Calculated properties

HSEsol gives KLiCu2Br4 (I222) a calculated band gap of 3.28 eV.
TM gives Ga2SSe2 (Cm) (remark: doubtful: the cell isn't fully relaxed) a calculated band gap of 0.87 eV.
r2SCAN0 gives Ga3AlP2Sb2 (Amm2) (on the lattice of Ga3AlP2As2) a calculated band gap of 1.84 eV.
SOGGA11-X predicts that CsHO (Cmc21) (on the lattice of RbHO) has a calculated band gap of 7.20 eV.
MS1 gives alpha-Rh2As a calculated band gap of 0.00 eV.
DFT (PBEsol) gives AgMnAlTe3 (P1) a calculated band gap of 0.79 eV.
OFR2 predicts that Mn2SnS4 (Cmmm) has a calculated band gap of 0.42 eV.
DFT (PBEsol) gives MnGe (P6/mmm) a calculated band gap of 0.00 eV. In the lab, MnGe (P213) shows a band gap of 0 eV (a metal, no gap).
TASK gives ordered Bi2Te1.5S1.5 (Pmn21) (+0.75% shear strain between [010] and [100]) a calculated band gap of 1.42 eV. Measurements on unstrained Bi2Te1.5S1.5 (alloy, R-3m) find a band gap of 0.2 eV (ARPES at 10-80 K).
DD-RSH-CAM+SOC predicts that Bi3InS6 (R3m) (+4.5% biaxial strain in the (0001) plane, other dimensions held) has a calculated band gap of 0.84 eV.
DD-RSH-CAM gives LuCuO2 (P63/mmc) (-1% biaxial strain in the (10-10) plane) a calculated band gap of 4.97 eV.
AM05 predicts that Ba5In (P4/mmm) (+2.4% biaxial strain in the (100) plane, other dimensions held) has a calculated band gap of 0.00 eV.
hybrid DFT (HSE06) gives CdMnP (P4/nmm) a calculated band gap of 0.00 eV.
DFT (PBEsol) gives AgCd2GaTe4 (Pmn21) a calculated band gap of 0.52 eV.
MN12-SX gives C2BiO3 (C2/m) a calculated band gap of 3.72 eV.
r2SCAN+SOC predicts that YCuIn3 (I4mm) has a calculated band gap of 0.00 eV.
HSE12 gives TaNbWMo3 (Pm) (on the lattice of TaNbWRu3) a calculated band gap of 0.00 eV.
hybrid DFT (HSE06) predicts that LiSbAs2 (I-42d) has a calculated band gap of 1.28 eV.
HSEsol gives Bi4PdRh (P2/m) a calculated band gap of 0.00 eV.
DFT (r2SCAN) gives idealized high-cristobalite gallium orthophosphate a calculated band gap of 5.23 eV. In experiments on GaPO4 (P3121), the band gap is 7.1 eV.
N12-SX predicts that Mg2Pt (I4/mcm) has a calculated band gap of 0.00 eV.
revTPSS predicts that Y2HfO3 (I4/mmm) (on the lattice of Y2HfN3) has a calculated band gap of 0.00 eV.
DFT (PBEsol) gives Y2Zn3Al (Cm) a calculated band gap of 0.00 eV.
hybrid DFT (HSE06) gives TiNbPd4 (Pmmm) a calculated band gap of 0.00 eV.